DFT results

## infinite-layer SrCuO2 (P4/mmm), Re dopant on a Sr site, substituted fraction x = 1/8
r²SCAN results
remark: doubtful: differences from other cells or methods may come from unequal k-meshes, smearings or other settings
largest local magnetic moment (spin contribution): 1.327 μ_B

## V8AlGe2 (C2/m), (001) surface, 11.2 Å film
r²SCAN results
remark: doubtful
largest local magnetic moment (spin contribution): 2.373 μ_B

## H2V2O5(100) surface (C2/m), film 6.0 angstroms in thickness
r²SCAN results
largest local magnetic moment (spin contribution): 0.849 μ_B

## K2MnGeF6 (R-3)
GGA-PBEsol results
largest local magnetic moment (spin contribution): 4.293 μ_B

## BaSr2FeO5(010) surface (Immm), film 5.8 angstroms in thickness
HSE results
largest local magnetic moment (spin contribution): 3.190 μ_B

## MnGa2S2Se2 (P1)
r²SCAN results
largest local magnetic moment (spin contribution): 4.364 μ_B

## Ba3ZrFe2O9 (P-3m1), Ca dopant on a Ba site (site 2 of 2), substituted fraction x = 1/9
MS1 results
remark: doubtful: the cells may differ in a second way, such as a distortion that only some of them made, so their differences needn't come from the stated change
largest local magnetic moment (spin contribution): 3.924 μ_B

## CaGd2O4 (Fd-3m)
r²SCAN results
largest local magnetic moment (spin contribution): 6.919 μ_B

## Al5P4Sb (Cm), neutral P vacancy defect (site 3 of 4), simulation box of 50 atoms
r²SCAN results
largest local magnetic moment (spin contribution): 0.126 μ_B

## K2AgVCl6 (P-3m1)
HSE results
largest local magnetic moment (spin contribution): 1.902 μ_B

## RbMoPO5Cl(100) surface (P4/nmm), film 9.7 angstroms in thickness
DFT-LDA results
largest local magnetic moment (spin contribution): 0.752 μ_B

## Sc2CuS2Te2O14 (P-1)
r²SCAN results
largest local magnetic moment (spin contribution): 0.675 μ_B

## Mg2PN3 (Cmc21), Re dopant on a Mg site, substituted fraction x = 1/16
HSE results
remark: doubtful: two programs disagree under PBEsol
largest local magnetic moment (spin contribution): 1.550 μ_B

## RbCuMnTeS (C2221)
HSEsol results
remark: not the ground state
largest local magnetic moment (spin contribution): 4.421 μ_B

## Ni2SnO4 (Fd-3m)
r²SCAN results
largest local magnetic moment (spin contribution): 1.656 μ_B
ν_H: 0.359
polycrystalline longitudinal sound velocity: 6.439 km/s
aggregate shear-wave velocity V_S: 3.022 km/s
Debye temperature derived from elastic moduli: 454.0 K

## MgInVCl6(11-20) surface (P312), film 6.3 angstroms in thickness
HSE results
largest local magnetic moment (spin contribution): 1.784 μ_B

## RuMn3S6 (R-3), Zn dopant on a Mn site (site 1 of 2), substituted fraction x = 1/9
HSE12s results
remark: not the ground state; doubtful
largest local magnetic moment (spin contribution): 4.328 μ_B

## MnB2GeO6 (R-3)
DFT-LDA results
largest local magnetic moment (spin contribution): 4.573 μ_B

## perovskite CrMn2SbO6
SOGGA11 results
remark: not the ground state
largest local magnetic moment (spin contribution): 4.520 μ_B
measured: ordered moment = 4.8 μB (for Mn, 2 K, neutron powder diffraction)

## TiMnPtAl(110) surface (F-43m), film 4.2 angstroms in thickness
HSE results
remark: doubtful
largest local magnetic moment (spin contribution): 4.103 μ_B

## NbSb13Te21 (R3)
GGA-PBEsol results
largest local magnetic moment (spin contribution): 1.668 μ_B

## FePd2Zn, (110)-cut slab, ~8 Å thick, outermost Zn replaced by Ga
r²SCAN results
largest local magnetic moment (spin contribution): 3.312 μ_B

## Mg4AlTaO8 (F-43m), W dopant on a Ta site, substituted fraction x = 1/4
r²SCAN results
remark: doubtful
largest local magnetic moment (spin contribution): 0.484 μ_B

## CsKUBr6 (F-43m)
PBEsol+U results
largest local magnetic moment (spin contribution): 2.118 μ_B

## Ca2VO4(010) surface (Pbam), film 9.2 angstroms in thickness
HSEsol results
largest local magnetic moment (spin contribution): 0.848 μ_B

## SrIr2O6 (P-31m)
PBEsol+SOC results
largest local magnetic moment (spin contribution): 0.004 μ_B

## 2H-VSe2 (P63/mmc), sheet, 1 layer
HSE06+D3(BJ) results
largest local magnetic moment (spin contribution): 1.369 μ_B

## La3Cr2N6(101) surface (I4/mmm), film 3.7 angstroms in thickness
HISS results
remark: doubtful
largest local magnetic moment (spin contribution): 1.667 μ_B

## FePt5Zn4(110) surface (P4/mmm), film 6.0 angstroms in thickness
r²SCAN results
largest local magnetic moment (spin contribution): 3.501 μ_B

## Ba3LaRu2O9 (P63/mmc)
r²SCAN results
largest local magnetic moment (spin contribution): 0.885 μ_B
measured: ordered moment = 1.4 μB (6-layer polytype, for Ru, 1.6 K, neutron powder diffraction)

## Tl2ReCl2Br4(001) surface (C2/m), film 11.8 angstroms in thickness
SCAN+rVV10 results
remark: not the ground state
largest local magnetic moment (spin contribution): 2.398 μ_B

## LaNiO6I (P312)
HSE12s results
largest local magnetic moment (spin contribution): 1.798 μ_B